DFT results

PET-OMat-S (machine-learned potential) run on NiSrSi [P4/nmm, no. 129] (remark: without LO-TO splitting) finished: highest zone-center phonon frequency = 351 cm-1
DFT (PBEsol) run on cubic InN, biaxially strained by -2.4% in the (001) plane finished: lowest optical phonon at the zone centre (negative if imaginary) = 453.7 cm⁻¹, mean lattice thermal conductivity at 300 K = 114.9 W/(m K), lattice thermal conductivity across the c axis at 300 K = 110.3 W/(m K), lattice thermal conductivity along the c axis at 300 K = 124.1 W/(m K), mean lattice thermal conductivity at 300 K with a single isotope of each element = 116.1 W/(m K); vs experimental value: unstrained InN (P63mc): thermal conductivity 120 W/(m K) (295 K); unstrained InN (wurtzite, P63mc): thermal conductivity 1 W/(cm K), or 100 W/(m K) (300 K)
PET-MAD-S 1.6 (machine-learned potential) run on InAlTeS₅ [P1, no. 1] finished: formation energy = -0.59 eV/atom
HSEsol run on GeSi₉C₂ [Pmm2, no. 25], +1.6% uniaxial strain parallel to [100] finished: volume = 16.4 Å³/atom
r2SCAN meta-GGA run on W₂N [P6₃/mmc, no. 194], biaxially strained by +3% in the (101̄0) plane finished: lowest optical phonon at the zone centre (negative if imaginary) = 49.55 cm⁻¹
DFT (PBEsol) run on ScNa₃P₂O₈ [C2/m, no. 12] (remark: doubtful) finished: mean electron effective mass = 2.78 m_e
DFT (PBEsol) run on Ga3AlAs4 [Pmm2] finished: lowest optical phonon at the zone centre (negative if imaginary) = 69.38 cm⁻¹, mean lattice thermal conductivity at 300 K = 28.92 W/(m K), mean lattice thermal conductivity at 300 K with a single isotope of each element = 29.31 W/(m K)
DFT (PBEsol) run on RuPt₅Ge₂Si [Amm2, no. 38] finished: formation energy = -0.40 eV/atom
WC run on Mg₄CdSSe₄ [I4̄m2, no. 119] finished: calculated band gap = 1.89 eV
SCAN run on GaLiC [F4̄3m, no. 216] finished: mean electron effective mass = 0.29 m_e
r2SCAN meta-GGA run on Ca₅SrTe₆ [C2/m, no. 12] finished: lattice constant a = 7.885 Å, lattice constant b = 13.66 Å, lattice constant c = 7.884 Å, density = 4.373 g/cm³, mean distance to the nearest neighbour = 3.181 Å, β of the conventional cell = 109.5 °
DFT (PBEsol) run on AlCu₂AgS₄ [I4̄2m, no. 121] finished: bulk modulus = 86 GPa
DFT (PBEsol) run on Li₂NaKSe₂ [P4mm, no. 99] finished: extinction coefficient at 193 nm = 1.966
DFT (PBEsol) run on La2CuGe [Fm-3m] finished: formation energy = -0.45 eV/atom
r2SCAN+D3(BJ) run on V₂Se [P4/nmm, no. 129] (remark: without LO-TO splitting) finished: highest zone-center phonon frequency = 334 cm-1
r2SCAN meta-GGA run on Ba3Rh6Zn2Cd [C2/m] finished: volume = 24.2 Å³/atom